Calculated properties

A neutral Ti interstitial in HfZrTi2O8 [Pm] (24-atom cell, from the pure elements) was studied in DFT-PBE, where its defect formation energy equals 1.50 eV.
Within DFT-PBEsol, neutral Mo on the W site in TaWMo2N4 [P3m1] (32-atom cell, from the pure elements) is found to have a defect formation energy of -0.25 eV.
N incorporated on the O sublattice (site 1 of 3) in GeSi2O6 [C2] (16.7% N) was studied in DFT-PBEsol, where its net spin moment of the cell equals 1 μB and its largest spin moment on one atom equals 0.726 μB.
In experiments on GaTe (C2/m), the ionisation energy is 4.95 eV. A sheet of hexagonal GaTe [P63/mmc] (2 layers) was studied in PBE+D3(BJ), where its ionization potential equals 4.88 eV.
The (010) surface of PtPd2Hg [C2/m] (5.8 Å film) was studied in vdW-DF-C09, where its work function equals 4.62 eV.
Within DFT (LDA), a 2D slab of scandium sesquitelluride [R-3m] (1 layer) is found to have an electron affinity of 5.04 eV.
Within DFT-r2SCAN, Si4C [I-4m2] is found to have a density of states within about 0.4 eV of the Fermi level of 0.074 states/eV per atom.
Within DFT (LDA), the ordered PtGe0.5Si0.5(010) surface [P2_1/m] (7.3 Å film) is found to have a density of states within about 0.2 eV of the Fermi level of 0.407 states/eV per atom.
Within PET-OMAD-S (machine-learned potential), the GeSi4C(010) surface [Imm2] (7.3 Å film) is found to have a surface energy of 1.32 J/m².
ordered Ta0.5Nb0.5C [P-6m2] was studied in PET-OMat-S (machine-learned potential), where its bulk modulus equals 286 GPa.
In experiments on the (0001) surface of Ru (P63/mmc), the work function is 5.4 eV ((0001) face). the hcp elemental ruthenium(0001) surface (4.2 Å film) was studied in DFT-r2SCAN, where its work function equals 5.03 eV.
Within PBE+D3(BJ), a 2D slab of ordered WS1.2Se0.8 [Cm] (1 layer) (remark: doubtful) is found to have a mean electron mass of 0.34 electron masses.
In experiments on undoped SrTiO3 (cubic perovskite, Pm-3m), the band gap is 3.3 eV (indirect, approximate). Within DFT-PBE, Sc incorporated on the Ti sublattice in strontium titanium trioxide [P4mm] (12.5% Sc) (remark: doubtful: the cells may differ in a second way, such as a distortion that only some of them made, so their differences needn't come from the stated change) is found to have a calculated widest gap near the Fermi level of 1.991 eV.
Within DFT-PBEsol, a 2D slab of HfSn3S8 is found to have an electron affinity of 5.86 eV.
Within PBE+D3(BJ), TaMo2SnSe6S2 [P-6m2] is found to have a volume of 20.6 Å³ per atom.
A neutral missing Ge atom in dicalcium germanide [Fm-3m] (48-atom cell) was studied in DFT-HSE06, where its net spin moment of the cell equals 2 μB and its largest spin moment on one atom equals 0.021 μB.
Within DFT-PBEsol, ordered In0.4Ga0.2Al0.4P [Cm] is found to have a lowest optical phonon at the zone centre (negative if imaginary) of 61.76 cm⁻¹, a mean electronic relative permittivity of 9.830 and a long-wavelength refractive index (mean over directions) of 3.135.
ZrSnGeSiO8 [I-4] was studied in DFT-PBEsol, where its energy of formation equals -2.44 eV per atom.
Within DFT (LDA), ordered GeSe0.5Te0.5 [Cm] (remark: doubtful) is found to have a hole mass (harmonic mean over directions) of 0.261 m_e.
Within DFT-PBE, Li4Au2GaP [Cm] is found to have a calculated band gap of 0.00 eV.
Within PBE+D4, the C16 Al2Cu(101) surface (9.5 Å film) (remark: doubtful: it includes the strain energy of another functional's geometry) is found to have a surface energy of 1.58 J/m².
Within PET-OMat-S+D3(BJ) (machine-learned potential), Ga2Al4AsPSb4 [P3m1] is found to have a bulk modulus of 58 GPa.
Within MACE-MPA-0 (machine-learned potential), Mg3SeO6 [R-3] is found to have a shear modulus (Hill average) of 75.05 GPa, a Young's modulus (Hill average) of 189.5 GPa, an elastic constant C11 of 244.4 GPa, an elastic constant C12 of 83.49 GPa, an elastic constant C13 of 80.54 GPa and an elastic constant C33 of 221.5 GPa.
Within DFT-PBEsol, the InAlO3(10-10) surface [P6_3/mmc] (5.6 Å film) is found to have a mean distance to the nearest neighbour of 1.895 Å, a distance between the film's outermost nuclei of 4.654 Å and a shortest distance between two atoms of 1.745 Å.